Crystal & Space group & System & Theory & Remark & Result & experiment \\
\hline
VSnSe4 & No. 164 & - & PBE+D3(BJ) & - & density of states within about 0.2 eV of the Fermi level 0.432 states/eV per atom; spin polarisation near the Fermi level 69.43 %; shear modulus (Hill average) 18.70 GPa; Young's modulus (Hill average) 48.81 GPa; elastic constant C11 98.64 GPa; elastic constant C12 36.83 GPa & - \\
Mg2AsCl & No. 160 & (0001) plane strained biaxially by +1.5% & PBEsol & - & energy relative to the unstrained cell 2.884 meV/atom; mean in-plane stress, positive in tension 1.174 GPa & - \\
HfGeO4 & No. 115 & with the lattice vectors of HfSnO4 & PBEsol & doubtful & hole mass (harmonic mean over directions) 1.620 m_e & - \\
Pb3Ti2O7 & No. 139 & - & r²SCAN & - & volume 13.3 Å³/atom & - \\
SrScB4C4 & P4/m & -3% uniaxial strain along [110], other dimensions held & PBEsol & - & mean distance to the nearest neighbour 1.726 Å; shortest distance from Sc to its first shell of neighbours 2.611 Å; longest distance from Sc to its first shell of neighbours 2.729 Å & - \\
CrAu4 & No. 87 & spin-restricted & PBE & - & volume 16.7 Å³/atom & - \\
Cd2MgSSe2 & No. 119 & - & r²SCAN & - & hole mass (harmonic mean over directions) 0.393 m_e; shear modulus (Hill average) 16.56 GPa; Young's modulus (Hill average) 45.04 GPa; elastic constant C11 81.82 GPa; elastic constant C12 32.20 GPa & - \\
MnCoPt3Ni3 & P-4m2 & - & r²SCAN & - & density of states within about 0.2 eV of the Fermi level 1.181 states/eV per atom; spin polarisation near the Fermi level 14.15 %; largest spin moment on one atom 3.609 μB & - \\
GeSi3 & P3m1 & +1.5% biaxial strain in the (0001) plane & PBE & - & volume 21.8 Å³/atom & - \\
Sn2ZrPtS4Se4 & - & 2D form, uniaxial strain of +0.75% in the sheet plane, transverse to the shortest primitive vector & PBEsol & - & ionization potential 5.86 eV & - \\
NaMn2InTe4 & No. 121 & +4.5% [110] uniaxial strain, lateral dimensions fixed & PBE & - & largest spin moment on one atom 4.178 μB; energy relative to the unstrained cell 8.929 meV/atom; uniaxial stress, positive in tension 1.856 GPa & - \\
Pb4S3Se & No. 166 & (0001) plane strained biaxially by -4.5% & MACE-MPA-0 (machine-learned potential) & - & volume 26.8 Å³/atom & - \\
HfTiTaN3 & No. 156 & - & PET-MAD-S 1.6 (machine-learned potential) & - & bulk modulus 239 GPa & - \\
HfGeSi & C2/c & - & PET-OMat-S (machine-learned potential) & - & bulk modulus 124 GPa & - \\
CaF2-type CoSi2 & - & (111) plane strained biaxially by -1% & PBEsol & - & volume 12.3 Å³/atom & unstrained CoSi2 (Fm-3m): volume = 12.87 Å³/atom (diffraction) \\
Au & - & - & PBEsol & - & density of states within about 0.2 eV of the Fermi level 0.285 states/eV per atom; mean Fermi velocity 13.38 10⁵ m/s; shear modulus (Hill average) 25.76 GPa; Young's modulus (Hill average) 73.63 GPa; elastic constant C11 192.9 GPa; elastic constant C12 164.3 GPa & shear modulus = 27.6 GPa (fcc, 293 K), Young's modulus = 82.7 GPa (298 K), C11 = 192.3 GPa (single crystal, 300 K, adiabatic), C12 = 161 GPa \\
CuCrSnS4 & Imma & +4.5% shear strain between [100] and [001] & PBEsol & - & largest spin moment on one atom 2.520 μB; energy relative to the unstrained cell 5.874 meV/atom; shear stress 2.276 GPa & - \\
Si2GeN4 & No. 11 & +2% axial strain in the [010] direction & PBEsol & - & hole mass (harmonic mean over directions) 1.067 m_e; energy relative to the unstrained cell 5.916 meV/atom; uniaxial stress, positive in tension 8.445 GPa & - \\
Pt2Si3 & No. 194 & (0001) plane strained biaxially by +1.6% & PBEsol & - & density of states within about 0.2 eV of the Fermi level 0.315 states/eV per atom & - \\
HfZrTi2O8 & C2/m & +1% biaxial strain in the (100) plane, other dimensions held & r²SCAN & - & mean distance to the nearest neighbour 2.004 Å; shortest distance from Hf to its first shell of neighbours 2.065 Å; longest distance from Hf to its first shell of neighbours 2.104 Å & - \\
MgO & - & +3% axial strain in the [111] direction & LDA & - & mean electronic relative permittivity 3.243; long-wavelength refractive index (mean over directions) 1.801; birefringence (extraordinary less ordinary index) 0.017 & unstrained MgO (Fm-3m): electronic permittivity = 3 (from n squared); unstrained MgO (periclase, Fm-3m): refractive index = 1.74 (visible light) \\
epsilon-TiH2 & - & (110) plane strained biaxially by -0.5% & LDA & - & density of states within about 0.2 eV of the Fermi level 0.416 states/eV per atom; mean Fermi velocity 2.255 10⁵ m/s; energy relative to the unstrained cell -0.111 meV/atom; mean in-plane stress, positive in tension -0.336 GPa & - \\
W2Ni3Co3 & No. 38 & - & PBEsol & - & density 13.23 g/cm³; mean distance to the nearest neighbour 2.479 Å; lattice constant a 4.110 Å; lattice constant b 5.048 Å; lattice constant c 8.715 Å; mean distance from the Ni site to its 12 nearest neighbours 2.517 Å & - \\
Ba2LaTaO6 & No. 12 & (001) plane strained biaxially by -1% & PBEsol & - & longest distance from O to its first shell of neighbours 2.004 Å; strain normal to the (001) plane 1.029 % & - \\